| Crystal | Symmetry | System | Theory | Remark | Calculated E_gap [eV] | measured |
|---|---|---|---|---|---|---|
| perovskite MnRbF3 | #221 | - | PBEsol+U | not the ground state | 2.79 | - |
| wurtzite CdTe | P63mc | (11-20) surface, 6.9 Å film | PBEsol | - | 1.86 | CdTe (wurtzite, P63mc): band gap = 1.53 eV (nanostructure, micro-photoluminescence) |